{"compound": "sinoite (Si2N2O)", "system": "+2.4% (010) biaxial strain", "experiment": "unstrained Si2N2O (Cmc21): volume = 11.70 Å³/atom (diffraction)", "method": "PBE+D4", "volume [Å³ per atom]": 12}